Formula & Space group & Case & Functional & Remark & Result & measured \\
\hline
AgIO$_3$ & P6$_3$, #173 & - & MACE-MPA-0 (machine-learned potential) & - & lowest optical phonon at the zone centre (negative if imaginary) 30.36 cm⁻¹ & - \\
NiFePBr & - & 2D form, uniaxially strained in-plane by +0.8%, normal to a shortest lattice vector & PET-OMat-S (machine-learned potential) & - & lowest optical phonon at the zone centre (negative if imaginary) 89.82 cm⁻¹ & - \\
chalcopyrite BeSnAs$_2$ & I$\bar{4}$2d, #122 & +1% uniaxial strain parallel to [110] & PBEsol & - & lowest optical phonon at the zone centre (negative if imaginary) 75.88 cm⁻¹ & - \\
CdZnSeTe & R3m, #160 & - & SevenNet-0 (machine-learned potential) & - & lowest optical phonon at the zone centre (negative if imaginary) 40.03 cm⁻¹ & - \\
IrPtSi$_2$ & Pmm2, #25 & - & PBEsol & - & lowest optical phonon at the zone centre (negative if imaginary) 98.42 cm⁻¹ & - \\
PbSb$_2$O$_6$ & P$\bar{3}$1m, #162 & - & r2SCAN & - & lowest optical phonon at the zone centre (negative if imaginary) 73.70 cm⁻¹; mean electronic relative permittivity 4.079; long-wavelength refractive index (mean over directions) 2.020 & refractive index 1.92 (at 589 nm, along c, immersion in Cargille liquids) \\
α-AgGaO2 & R-3m & - & PET-OMat-S+D3(BJ) (machine-learned potential) & - & lowest optical phonon at the zone centre (negative if imaginary) 80.43 cm⁻¹ & - \\
CoAgAlAs & Pm, #6 & - & PET-OMat-S (machine-learned potential) & - & lowest optical phonon at the zone centre (negative if imaginary) 50.11 cm⁻¹ & - \\
MnGeO$_4$ & Cmmm, #65 & - & PET-OMat-S (machine-learned potential) & not the ground state & lowest optical phonon at the zone centre (negative if imaginary) 90.25 cm⁻¹ & - \\
LaY2AlO6 & P3m1 & - & MACE-MPA-0 (machine-learned potential) & - & lowest optical phonon at the zone centre (negative if imaginary) -205.4 cm⁻¹ & - \\
Al3P2As & P3m1 & - & PBEsol & - & lowest optical phonon at the zone centre (negative if imaginary) 74.32 cm⁻¹ & - \\
BaS & P63/mmc & +2.4% uniaxial strain along [1-100] & r2SCAN & - & lowest optical phonon at the zone centre (negative if imaginary) 46.90 cm⁻¹ & - \\